We ran revPBE on rock-salt strontium monoselenide (Fm3̄m) and found that its lattice constant a is 6.362 Å. Measurements on it find a = 6.237 Å.
We ran optB88-vdW on C15 ErPt₂ and found that its lattice constant a is 7.653 Å. Experimentally, ErPt2 (Fd-3m) has a = 7.575 Å (diffraction).
When In₃Pd₂ (P3̄m1) is calculated with r2SCAN+rVV10, the atomisation energy per atom is 3.92 eV per atom.
We ran r2SCAN+D4 on GdAs (Fm-3m) and found that its lattice constant a is 5.868 Å. Measurements on it find a = 5.86 Å.